Calculated properties

In experiments on HoMnO3 (P63cm), the volume is 12.43 Å³/atom (diffraction). Within optB88-vdW, h-HoMnO3 is found to have an atomic volume of 12 Å^3/atom.
In experiments on VMoO5 (P4/n), the volume is 13.30 Å³/atom (diffraction). Within r²SCAN+D4, VMoO5 (space group P4/n) is found to have an atomic volume of 13 Å^3/atom.